Formula; Space group; System; Method; Remark; Result; experiment
Mg3Zn3Ga4N8; C2; -; r2SCAN meta-GGA; -; hole eff. mass (directional harmonic avg.) 0.502 m_e; -
Ba4ZnCdSn2; R-3m; -; DFT (PBE); -; mean atomic volume 37.7 Å^3/atom; -
Zn2SSe; R-3m; -; PET-MAD-S 1.6 (machine-learned potential); -; mean atomic volume 17.4 Å^3/atom; -
BaSrTi2O6; Cm; (001) biaxial strain, ε = +1%; HSE06 hybrid DFT; -; calculated min. direct gap 3.935 eV; BaSrTi2O6 (alloy, Pm-3m): smallest direct gap = 3.96 eV (film, optical transmittance)
fcc Cu; -; -; DFT (PBEsol); -; "elastic stiffness constant C44 92.08 GPa; Hill-averaged Poisson ratio 0.341; polycrystalline longitudinal elastic wave velocity v_l 5.121 km/s; speed of sound (shear waves, polycrystal) 2.514 km/s; Θ_D (elastic) 374.1 K"; C44 = 75.7 GPa (fcc), Poisson's ratio = 0.35 (298 K), longitudinal speed of sound = 4.6 km/s (commercially pure copper M2), transverse speed of sound = 2270 m/s, or 2.27 km/s (298 K, rolled), Debye temperature = 344 K (fcc)
Mg2SnSiN4; I-4; +0.75% [100] uniaxial strain; DFT-LDA; -; "c 8.715 Å; crystallographic density D_x 4.364 g/cm3; mean nearest-neighbour distance 1.874 Å; min. Mg–1NN distance 2.057 Å; longest center-to-vertex distance in the Mg coordination polyhedron 2.100 Å; mean transverse strain ε_trans -0.275 %"; -
PbSiCTe; R3m; -; DFT (PBE); -; calculated min. direct gap 0.535 eV; -
MoGeSi; P4mm; -; MACE-MPA-0 (machine-learned potential); -; "elastic stiffness constant C44 133.3 GPa; Hill-averaged Poisson ratio 0.202; polycrystalline longitudinal elastic wave velocity v_l 7.114 km/s; speed of sound (shear waves, polycrystal) 4.346 km/s; Θ_D (elastic) 585.9 K"; -
CoPdNi6; P4/mmm; -; DFT (PBEsol); -; "DOS within ~0.2 eV of E_F 1.387 states/eV per atom; near-E_F spin polarization -74.37 %; maximum site-projected spin moment 1.769 μ_B"; -
BiNbC2; P63mc; -; PET-OMAD-S+D3(BJ) (machine-learned potential); doubtful: it relaxed to a cell whose proportions differ from the given one's by over 8%; mean atomic volume 17.3 Å^3/atom; -
Pt2TlS3; P-3m1; (0001) biaxial strain, ε = +0.75%; DFT (PBE); -; relative change in the (0001) interplanar spacing -1.106 %; -
YCd; Pm-3m; on the lattice of YZn; r2SCAN meta-GGA; -; average electron speed at the Fermi level 3.671 10⁵ m/s; -
γ-Ca2SiO4; Pnma; -; DFT (PBE); doubtful: it includes the strain energy of another functional's geometry; E_f -3.08 eV/atom; formation enthalpy = -2318 kJ/mol (γ Ca-olivine, 298 K)
Sn3S5Se; P3m1; -; r2SCAN+D3(BJ); -; calculated band gap 1.16 eV; -
La2Ag3Pd3Al4; Amm2; (100) biaxial strain, ε = -2.4%; PET-MAD-S 1.6 (machine-learned potential); -; mean atomic volume 18.6 Å^3/atom; -
Li4InVO6; Cm; (001) biaxial strain, ε = +1%; DFT (PBEsol); -; calculated min. direct gap 2.673 eV; -
Mo4SSe5Te2; Pm; -0.75% [010] uniaxial strain; PET-OMAD-S+D3(BJ) (machine-learned potential); -; mean atomic volume 19.3 Å^3/atom; -
Ba2ZrPbO6; P4/mmm; +2.4% biaxial strain in the (001) plane, other dimensions held; DFT (PBEsol); without LO-TO splitting; highest phonon wavenumber at q = 0 (without LO–TO splitting) 679 1/cm; -
Mn3Co2O5; R-3m; (11-20) biaxial strain, ε = -1.5%; CHGNet 0.3.0 (machine-learned potential); -; mean atomic volume 10.6 Å^3/atom; -
alpha-MgH2; P42/mnm; -; PBE0; -; calculated band gap 5.60 eV; -
HfZrAlN3; P3m1; -; MACE-MPA-0 (machine-learned potential); -; "elastic stiffness constant C44 103.1 GPa; Hill-averaged Poisson ratio 0.294; polycrystalline longitudinal elastic wave velocity v_l 6.545 km/s; speed of sound (shear waves, polycrystal) 3.532 km/s; Θ_D (elastic) 528.0 K"; -
delta-TiN; -; -; r2SCAN meta-GGA; without LO-TO splitting; highest phonon wavenumber at q = 0 (without LO–TO splitting) 522 1/cm; -
WTi2SiO8; Pm; -; WC; -; DOS within ~0.4 eV of E_F 0.335 states/eV per atom; -
ReAg2Cl6; R-3; -; rev-vdW-DF2; -; net magnetic moment μ 0.33 μB/atom; -
CrOBr; -; sheet, -1.5% biaxial strain in its plane; DFT (PBEsol); -; "hole eff. mass (directional harmonic avg.) 0.525 m_e; maximum site-projected spin moment 2.362 μ_B; strain energy 5.373 meV atom⁻¹; mean in-plane stress (σ_xx + σ_yy)/2 (negative in compression) -2.850 N/m"; -
LaScTe3; P3m1; -; PBE+D3(BJ); -; "G_Hill 4.75 GPa; Hill-averaged Young's modulus 13.40 GPa; elastic stiffness constant C11 37.14 GPa; elastic stiffness constant C12 19.58 GPa; elastic stiffness constant C13 20.09 GPa"; -
In3AsSb2; Imm2; -; DFT (PBE); -; lowest zone-center optical phonon frequency (negative if imaginary) 41.27 1/cm; -
Mg5ZnO6; C2/m; -1% biaxial strain in the (001) plane; PET-MAD-S 1.6 (machine-learned potential); -; mean atomic volume 9.2 Å^3/atom; -
TiNb3Co8; P-4m2; -1.5% biaxial strain in the (001) plane; PBE+rVV10L; -; "DOS within ~0.4 eV of E_F 1.530 states/eV per atom; near-E_F spin polarization -7.98 %; maximum site-projected spin moment 0.316 μ_B"; -
WGeSi; Cm; +2% [010] uniaxial strain; DFT (PBEsol); doubtful; DOS within ~0.2 eV of E_F 0.143 states/eV per atom; -
Ge5Sn; I-4m2; -; DFT (PBEsol); -; "crystallographic density D_x 5.381 g/cm3; mean nearest-neighbour distance 2.505 Å; a 4.119 Å; c 17.53 Å; ⟨d_NN⟩ (Sn site, 4-fold coordination) 2.606 Å"; -
SnGeSi2O8; C2; -; SevenNet-0 (machine-learned potential); -; "G_Hill 23.85 GPa; Hill-averaged Young's modulus 49.24 GPa; Hill-averaged Poisson ratio 0.032; polycrystalline longitudinal elastic wave velocity v_l 3.936 km/s; speed of sound (shear waves, polycrystal) 2.736 km/s; Θ_D (elastic) 349.1 K"; -